First-principles data

Q: What does DFT (LDA) give for In₃Sb in Pmm2, No. 25 ((100)-plane biaxial strain: -3.6%, cell clamped out of plane)?
A: The mean distance to the nearest neighbour is 3.102 Å, the shortest distance from In to its first shell of neighbours is 3.098 Å and the longest distance from In to its first shell of neighbours is 3.367 Å.

Q: What does RPBE give for PbAl₂HfO₆ in P4/mmm, No. 123?
A: The calculated smallest direct gap is 3.137 eV.

Q: What does DFT-PBEsol give for Sc₆InN₇ in R3̄m, No. 166 (-1% (0001) biaxial strain)?
A: The volume is 11.2 Å³/atom.

Q: What does DFT-PBEsol give for rock-salt InN in Fm3̄m, No. 225 ((001)-plane biaxial strain: +1.5%, cell clamped out of plane)?
A: The lowest optical phonon at the zone centre (negative if imaginary) is 223.6 cm⁻¹.

Task: estimate the DFT-PBEsol result for RuFe2Ni in P4/mmm (+3% uniaxial strain along [001], other dimensions held).
Answer: mean distance to the nearest neighbour 2.474 Å, shortest distance from Ru to its first shell of neighbours 2.543 Å and longest distance from Ru to its first shell of neighbours 2.676 Å

Task: estimate the WC result for Pt₃PdSi₄ in Pm, No. 6.
Answer: density of states within about 0.2 eV of the Fermi level 0.232 states/eV per atom

Task: estimate the DFT-PBEsol result for Cs2GeCl3I3 in R3m (+1.5% uniaxial strain along [0001]).
Answer: volume 37.0 Å³/atom

Q: What does DFT-r2SCAN give for SnGe₅N₈ in Pm, No. 6 (-1.2% (001) biaxial strain)?
A: The lattice constant a is 8.022 Å, the lattice constant b is 3.101 Å, the lattice constant c is 8.234 Å, the density is 5.488 g/cm³, the mean distance to the nearest neighbour is 1.843 Å and the shortest distance from Sn to its first shell of neighbours is 1.961 Å.

Task: estimate the DFT-PBEsol result for Pb₂SnS₂Se in Imm2, No. 44 (-1.5% (001) biaxial strain).
Answer: calculated band gap 0.00 eV

Q: What does DFT-PBEsol give for rock-salt ZrN in Fm3̄m, No. 225?
A: The lattice constant a is 4.552 Å, the density is 7.409 g/cm³, the mean distance to the nearest neighbour is 2.276 Å, the shortest distance from N to its first shell of neighbours is 2.276 Å and the longest distance from N to its first shell of neighbours is 2.276 Å.
Experimentally, it has a = 4.585 Å (NaCl type, single crystal, neutron diffraction) and a density of 7.4 g/cm³.

Q: What does DFT (LDA) give for SbBN₂ in P3m1, No. 156 (remark: doubtful: it includes the strain energy of another functional's geometry)?
A: The formation energy is 0.22 eV/atom.

Q: What does DFT-PBEsol give for Cd₃SeTe₂ in Imm2, No. 44 (at p = 4 GPa)?
A: The volume is 29.5 Å³/atom.

Task: estimate the GW (G0W0 from PBE) result for Pb₄SSe₃ in Pmm2, No. 25 (remark: doubtful: the step to a band edge, which was taken from another method's bands, may not hold here).
Answer: calculated band gap 0.51 eV

Task: estimate the PET-MAD-S 1.6 (machine-learned potential) result for β-Sn-type InSb (+0.8% (001) biaxial strain).
Answer: volume 27.8 Å³/atom
Experiment gives unstrained InSb (F-43m) a volume of 33.85 Å³/atom (diffraction).

Q: What does DFT (LDA) give for Tl₃Mg in P6₃/mmc, No. 194 (uniaxial strain ε = -1.5% along [112̄0])?
A: The lattice constant c is 5.359 Å, the density is 10.50 g/cm³, the mean distance to the nearest neighbour is 3.244 Å, the shortest distance from Mg to its first shell of neighbours is 3.252 Å, the longest distance from Mg to its first shell of neighbours is 3.323 Å and the mean transverse strain is 0.757 %.

Q: What does r2SCAN+SOC give for Ba₂ZrTiO₆ in P4/mmm, No. 123 (at p = 16 GPa)?
A: The volume is 12.7 Å³/atom.